| Compound | Case | experiment | Theory | Computed width of the largest electronic gap close to EF [eV] | Computed HOMO-LUMO energy gap ΔEHL [eV] | Total spin moment ms of the cell [μB] | Maximum local spin moment [μB] |
|---|---|---|---|---|---|---|---|
| cotunnite-type CaF2 | scandium atom occupying a calcium lattice site (Sc_Ca), substituted fraction x = 1/8 | undoped CaF2 (Fm-3m): band gap = 12.0 eV | hybrid DFT (HSE06) | 7.397 | 2.319 | 1 | 0.811 |